1. As2Cr2Eu (I4/mmm, no. 139): DFT (r2SCAN) largest spin moment within a sphere 6.81 μB
2. NiFe5(PO4)6 (P1): r2SCAN+U largest spin moment within a sphere 4.10 μB
3. SrY (P4/nmm, no. 129): DFT (r2SCAN) largest spin moment within a sphere 0.13 μB
4. Co2La2Y (C2/c, no. 15): DFT (r2SCAN) largest spin moment within a sphere 0.85 μB, mean spin splitting in the top 1 eV of filled states 0.066 eV, mean spin splitting in the bottom 1 eV of empty states 0.069 eV, best other order less best altermagnet -2.9 meV per magnetic atom
5. Na2Yb2B2TeO10 (P21/c): DFT (r2SCAN) largest spin moment within a sphere 0.94 μB, best other order less best altermagnet -1.0 meV per magnetic atom
6. Na2O7Pu2 (C2/m, no. 12): r2SCAN+U largest spin moment within a sphere 2.46 μB, best other order less best altermagnet -7.9 meV per magnetic atom
7. Ti2PdCu (Pmmm): DFT (r2SCAN) largest spin moment within a sphere 0.66 μB
8. B2NiO6Pd (R-3, no. 148): r2SCAN+U largest spin moment within a sphere 1.71 μB
9. La2CrAl3 (P63/mmc): DFT (r2SCAN) largest spin moment within a sphere 3.64 μB, mean spin splitting in the top 1 eV of filled states 0.066 eV, mean spin splitting in the bottom 1 eV of empty states 0.043 eV, largest spin polarisation of a current 0.0 %, best other order less best altermagnet 2.2 meV per magnetic atom
10. FeO4Sb2 (P42/mbc, no. 135): r2SCAN+U largest spin moment within a sphere 3.47 μB, best other order less best altermagnet -10 meV per magnetic atom; vs observed: ordered moment = 3.8 μB (for Fe, roughly, at 4.2 K, by neutron diffraction, on a powder)
11. CrNbTe4 (P2/m, no. 10): r2SCAN+rVV10 largest spin moment within a sphere 2.95 μB
12. CsFSe2U (P21/m, no. 11): r2SCAN+rVV10 largest spin moment within a sphere 1.61 μB
13. Ti4FeIr3 (I4/mmm): DFT (r2SCAN) largest spin moment within a sphere 2.31 μB
14. Al2Fe2IrPtTi2 (P-4m2, no. 115): DFT (r2SCAN) largest spin moment within a sphere 1.69 μB
15. CrRh2Zn (P4/mmm, no. 123): DFT (r2SCAN) largest spin moment within a sphere 2.66 μB
16. CoRb2S4V (Fddd, no. 70): r2SCAN+rVV10 largest spin moment within a sphere 1.90 μB
17. Cs2CoPd2S4 (Fmmm): r2SCAN+rVV10 largest spin moment within a sphere 1.07 μB
18. FeHfP (Pnma, no. 62): DFT (r2SCAN) largest spin moment within a sphere 2.13 μB, mean spin splitting in the top 1 eV of filled states 0.080 eV, mean spin splitting in the bottom 1 eV of empty states 0.055 eV
19. Cu5H2Mn2O18P4 (P-1, no. 2): r2SCAN+U largest spin moment within a sphere 4.21 μB
20. Br3KNi (Pnma, no. 62): r2SCAN+U+rVV10 largest spin moment within a sphere 1.64 μB, best other order less best altermagnet -0.2 meV per magnetic atom
21. CCoGa2Ta3 (Fd-3m, no. 227): DFT (r2SCAN) largest spin moment within a sphere 0.36 μB, mean spin splitting in the top 1 eV of filled states 0.048 eV, mean spin splitting in the bottom 1 eV of empty states 0.032 eV, largest spin polarisation of a current 11 %, best other order less best altermagnet -0.6 meV per magnetic atom
22. FMoO (C2/m, no. 12): r2SCAN+U+rVV10 largest spin moment within a sphere 1.70 μB
23. CrO5P (P-1, no. 2): r2SCAN+U largest spin moment within a sphere 0.83 μB
24. FeSi2Ti6 (P-62m, no. 189): DFT (r2SCAN) largest spin moment within a sphere 0.38 μB